Calculated properties

compound, symmetry, system, theory, average volume per atom [Å³ per atom], measured
In2Ge2O7 (indium germanate), "P2_1/c, no. 14", -, r²SCAN+rVV10, 12.8, In2Ge2O7 (C2/m): volume 12.54 Å³/atom (diffraction)
Ba2NF, "R-3m, no. 166", -, r2SCAN, 23.0, -
InSnSe, "R-3m, no. 166", -, r²SCAN+rVV10, 31.6, -
Ca2MgO3, P-3m1, -, r2SCAN, 12.2, -
NaFe3O5, "Cmcm, no. 63", -, r²SCAN+U, 10.4, -
Li3Sr2Sn5, "Ibam, no. 72", -, r2SCAN, 26.0, -
CuPdS2, "P4_2/mmc, no. 131", -, r2SCAN, 18.1, -
Ag8Ga7SbO16, "R-3m, no. 166", non-spin-polarized, HSE06, 12.6, -
delta-lithium aluminate, -, -, r2SCAN, 7.8, LiAlO2 (P41212): volume 10.52 Å³/atom (diffraction)
Ba2CaUO6, "P2_1/c, no. 14", -, r2SCAN, 16.4, -
La3NiSi3, "Imm2, no. 44", -, r2SCAN, 23.6, -
Bi2OTe2, "P4/nmm, no. 129", -, r²SCAN+rVV10, 28.1, -
V12Ga3C8, P63/mcm, -, r2SCAN, 10.8, -
YMg4Pd2, "P4_2/mnm, no. 136", -, r2SCAN, 20.4, -
Sc3Sb2Se, "P-3m1, no. 164", -, r²SCAN+rVV10, 23.4, -
Nd11Ir4In9, "Cmmm, no. 65", -, r2SCAN, 26.4, -
TbNi4Cd, F-43m, -, r2SCAN, 14.1, -
Pr7TiNi8Bi8, F-43m, -, r2SCAN, 23.8, -
Mg8ZnIr7F48, "R-3, no. 148", -, r2SCAN, 12.4, -
KNbTeO6, "P-31c, no. 163", -, r2SCAN, 15.9, -
NaPbBi2, Cmm2, -, r2SCAN, 30.8, -
B2 CoBe, -, -, r2SCAN, 8.5, volume 8.85 Å³/atom (diffraction)
La2N, R-3m, no spin, r2SCAN, 26.7, -
UCoNi, "Imma, no. 74", -, r2SCAN, 14.1, -
C14 TaMn2, -, -, r2SCAN, 14.2, volume 13.26 Å³/atom (diffraction)
Rb3OF, "C2/c, no. 15", -, r2SCAN, 29.5, -
La2ZrN, "Immm, no. 71", -, r²SCAN+rVV10, 25.8, -
Ca48Ge7SiO64, Fm-3m, -, r2SCAN, 13.8, -
CaTaO2N (calcium tantalum oxynitride), "Pna2_1, no. 33", -, r2SCAN, 12.3, -
BaNd2CoO5, "Immm, no. 71", -, r²SCAN+U, 15.0, volume 14.87 Å³/atom (diffraction)
Ba7Sb3O2, "I4/mmm, no. 139", -, r2SCAN, 34.5, -
SrCuBi, "P6_3/mmc, no. 194", -, r2SCAN, 27.7, -